Calculated properties

Ag₂Sc₂Tc [I4/mmm] by DFT-r2SCAN -> volume 18.0 Å3/atom
SnI2 [Cmcm] by optB86b-vdW -> volume 41.2 Å3/atom
AgCs₂F₆Tl [Fm3̄m] by DFT-r2SCAN -> volume 19.2 Å3/atom
AlF3 [Fd-3m] by r²SCAN+rVV10 -> volume 13.9 Å3/atom; vs experiment: AlF3 (R-3c): volume = 10.90 Å³/atom (diffraction)
hydrogen chloride (HCl) [P6₃/m] by PBE+D3 -> volume 20.4 Å3/atom; vs experiment: HCl (Cmc21): volume = 19.77 Å³/atom (diffraction)
BO₆Sb₃ [R3] by r²SCAN+rVV10 -> volume 16.4 Å3/atom
H₄Li₄PdPt₃ [P4/mmm] by vdW-DF-cx -> volume 9.7 Å3/atom
PdAsP [P213] by DFT-r2SCAN -> volume 17.0 Å3/atom